formula  symmetry  system  experiment  theory  calculated electronic band gap [eV]
Mn3Sn  P63/mmc  at 4 GPa  -  rVV10  0.00
AuRhGeS4  Imma  -  -  WC  0.48
WCl₃Br  C2/m  external pressure of 1 GPa  -  PBE0  1.72
Zr₃N  P6₃22  constrained to the Zr₃O lattice  -  MN12-SX  0.00
CuGa₃As₂Se₂  P4̄m2  -  -  HSE06 hybrid DFT  0.94
FeCoPd₄Ni₅  Cm  +3% (001) biaxial strain, out-of-plane dimension fixed  -  BEEF-vdW  0.00
Sr2ZrPt3Sb4  P-4m2  +1.2% biaxial strain in the (001) plane  -  HSE12s+SOC  0.00
BaPbAu₂As₂  P3̄m1  +0.8% isotropic strain within the (112̄0) plane  -  r2SCAN meta-GGA  0.00
AgAlSe₂  Ama2  -  AgAlSe2 (I-42d): band gap = 2.55 eV  DFT (PBEsol)  0.00
HgI  I4/mmm  -  band gap = 2.37 eV (at 300 K, by optical absorption, on a single crystal)  HSE06+D3  2.56
SeO2  P42/mbc  -  -  rev-vdW-DF2  3.27
Sn3NO4F3  R3  -  -  DSH  4.25
RbCuF₆  R3̄m  constrained to the RbAgF₆ lattice  -  optB88-vdW  0.27
TaV₂  Cmmm  +0.8% uniaxial strain parallel to [100]  unstrained TaV2 (C-15, Fd-3m): band gap = 0 eV (a metal, no gap)  PBEsol+DMFT  0.00
defect chalcopyrite HgGa2Te4  I-4  -  -  r2SCAN meta-GGA  1.09
CaGdIrPt  Amm2  -  -  r2SCAN meta-GGA  0.00
LiNbSe₃  R3̄  -  -  HSE06 hybrid DFT  1.24
BaMgSeSO₈  R3  external pressure of 7.5 GPa  -  DD-RSH-CAM  9.36
PdAl₂  Fm3̄m  external pressure of 4 GPa  -  HSE06 hybrid DFT  0.00
Sn₂GePb  I4̄2d  -  -  HSE06 hybrid DFT  0.00
Ti₃VAu₂  Cm  -  -  HSE06 hybrid DFT  0.00
ReTe2  P-6m2  -  -  HSE06 hybrid DFT  0.00
Sc₂SbTe  R3̄m  -  -  DFT-LDA  0.00
Fe2Co2Pd5Au3  Cm  -  -  HISS  0.00
CoNiAl₁₂  P1̄  -  -  HSEsol  0.00
KCd₄Bi₃  P4/mmm  -  -  HSE06 hybrid DFT  0.00
Ag₅In₄  Immm  constrained to the Ag₅Al₄ lattice  -  DFT (PBEsol)  0.00
BiOF  R-3m  -  BiOF (P4/nmm): band gap = 3.64 eV  r2SCAN0  5.36
Nb3Zn2  I4/mmm  -  -  AM05  0.00
CdZn4SeTe4  Imm2  -  -  r2SCANh  2.08
In₂Sn₃S₃Te₃  R3m  constrained to the In₂Ge₃S₃Te₃ lattice  -  rVV10  0.00
ScN  P4₂/mnm  constrained to the GaN lattice  unstrained ScN (rock salt, Fm-3m): band gap = 1.2 eV (ARPES)  HSEsol  2.71